DFT results

r2SCAN predicts that Cs4CoO2I (space group Immm) has a density of 3.67 g/cm³, an energy above competing phases of 88 meV/atom, a cohesive energy of 3.03 eV/atom and a states at Fermi level of 0.33 per eV per atom.

PBE predicts that TmNi2B2 (space group C2/c) has a density of 8.59 g/cm³, an energy above competing phases of -5 meV/atom and a states at Fermi level of 0.50 per eV per atom.

r2SCAN predicts that HfMn3Rh3Pd (space group R3m) has a volume of 15 Å³ per atom.

HSE06 predicts that KYS2 (space group P63mc) has a volume of 26 Å³ per atom. In experiments on KYS2 (R-3m), the volume is 25.54 Å³/atom (293 K, diffraction).